DFT results

CuMn2P3O12 (space group P-1, no. 2) by r2SCAN+U → cell volume per atom 11.5 Å³ per atom
Sc2(SeO3)(SeO4)(TeO3) (space group P21/c) by r2SCAN+rVV10 → cell volume per atom 14.4 Å³ per atom; vs expt.: volume = 14.64 Å³/atom (298 K, diffraction)
half-Heusler BiCoZr by r2SCAN+rVV10 → cell volume per atom 19.5 Å³ per atom
CoNd3P2 (space group Pnma, no. 62) by DFT-r2SCAN → cell volume per atom 22.4 Å³ per atom
MnGa2Se4 (space group I-4) by DFT-HSE06 → cell volume per atom 25.6 Å³ per atom; vs expt.: volume = 24.76 Å³/atom (diffraction)
Sn4Cu4Tb3 (space group Immm, no. 71) by r2SCAN+rVV10 → cell volume per atom 20.3 Å³ per atom
Y4Ba3O9 (space group R32, no. 155) by r2SCAN+rVV10 → cell volume per atom 16.9 Å³ per atom
FeSrSbO5 (space group C2/c, no. 15) by DFT-HSE06 → cell volume per atom 13.8 Å³ per atom